crystal  space group  system  theory  remark  result  lab value
ordered Hf0.75Zr1.25Al  Cm, No. 8  -  BEEF-vdW  -  electronic density of states near the Fermi level (within about 0.4 eV) 0.774 states/eV per atom; mixing energy relative to Zr2Al and Hf2Al in the P-62m structure 3.150 meV atom⁻¹  -
ordered In0.5Ga0.5Sb0.25As0.75  P4mm, No. 99  -  r2SCAN+SOC  -  electronic density of states near the Fermi level (within about 0.4 eV) 0.343 states/eV per atom  -
CoNi3  C2/m, No. 12  -  OFR2  -  electronic density of states near the Fermi level (within about 0.4 eV) 1.195 states/eV per atom; spin polarization ratio near the Fermi energy -68.01 %; largest local spin magnetic moment μ_spin 1.719 μ_B  CoNi3 (alloy, Fm-3m): ordered moment 1.9 μB (for Co, neutron diffuse scattering)
MoIr  P4/mmm, No. 123  -  LDA  -  electronic density of states near the Fermi level (within about 0.4 eV) 0.625 states/eV per atom  -
SrNbO3  Imma, No. 74  -  TM  -  electronic density of states near the Fermi level (within about 0.4 eV) 0.264 states/eV per atom  -
Ga2AsN  Pmc21, No. 26  -  HSE06  -  electronic density of states near the Fermi level (within about 0.4 eV) 0.027 states/eV per atom  -
SrCe3Hg4  Im-3m  -  HISS  -  electronic density of states near the Fermi level (within about 0.4 eV) 0.700 states/eV per atom; spin polarization ratio near the Fermi energy 11.60 %; largest local spin magnetic moment μ_spin 1.034 μ_B  -
TiW2MoS2Se6  Pmm2, No. 25  -  LDA  -  electronic density of states near the Fermi level (within about 0.4 eV) 0.370 states/eV per atom  -
HfZn  Pm-3m, No. 221  -  PBEsol  -  electronic density of states near the Fermi level (within about 0.4 eV) 0.433 states/eV per atom; maximum zone-centre vibrational frequency of the computational cell 218.5 cm⁻¹  -
LaPd2Pt2Ag  Imm2, No. 44  -  BEEF-vdW  -  electronic density of states near the Fermi level (within about 0.4 eV) 0.673 states/eV per atom  -
La2Pt2Mg  C2/m, No. 12  -  r2SCAN  -  electronic density of states near the Fermi level (within about 0.4 eV) 0.703 states/eV per atom  -
Zr4PdPtSi4  C2/m, No. 12  -  WC  -  electronic density of states near the Fermi level (within about 0.4 eV) 0.582 states/eV per atom  -
WNb2AlC2  P3m1, No. 156  -  HSE06  -  electronic density of states near the Fermi level (within about 0.4 eV) 0.346 states/eV per atom  -
Sr2Pt3Cu  R-3m, No. 166  -  PBEsol  -  electronic density of states near the Fermi level (within about 0.4 eV) 0.461 states/eV per atom; maximum zone-centre vibrational frequency of the computational cell 205.4 cm⁻¹  -
Cd3Ir2Ag  P4/mmm  -  revTPSS  -  electronic density of states near the Fermi level (within about 0.4 eV) 0.506 states/eV per atom  -
YGe  P21/m, No. 11  -  LDA (VWN)  -  electronic density of states near the Fermi level (within about 0.4 eV) 0.536 states/eV per atom  -
VNi2Ga3  P4/mmm, No. 123  -  SG4  -  electronic density of states near the Fermi level (within about 0.4 eV) 0.523 states/eV per atom  -
Yb4Ag3PtSb4  P-43m, No. 215  -  r2SCAN  doubtful  electronic density of states near the Fermi level (within about 0.4 eV) 5.452 states/eV per atom  -
Rh2CuSn  I4/mmm, No. 139  -  LDA  -  electronic density of states near the Fermi level (within about 0.4 eV) 0.491 states/eV per atom  -
Sn3C3Pb2  R3m, No. 160  -  r2SCAN  -  electronic density of states near the Fermi level (within about 0.4 eV) 0.269 states/eV per atom; maximum zone-centre vibrational frequency of the computational cell 1406 cm⁻¹  -
TiWGe2Si2  F222  -  HSE03  -  electronic density of states near the Fermi level (within about 0.4 eV) 0.254 states/eV per atom  -
W2Ga  Fmmm  -  HSE06  doubtful: the average over energy may be far from the value at the Fermi level itself, and can even change the other way  electronic density of states near the Fermi level (within about 0.4 eV) 0.538 states/eV per atom  -
TiN  Cmcm, No. 63  on the lattice of MoN  PBEsol  -  electronic density of states near the Fermi level (within about 0.4 eV) 0.612 states/eV per atom  -
Ba2Au  C2/m, No. 12  -  PBEsol  -  electronic density of states near the Fermi level (within about 0.4 eV) 0.891 states/eV per atom; maximum zone-centre vibrational frequency of the computational cell 103.3 cm⁻¹  -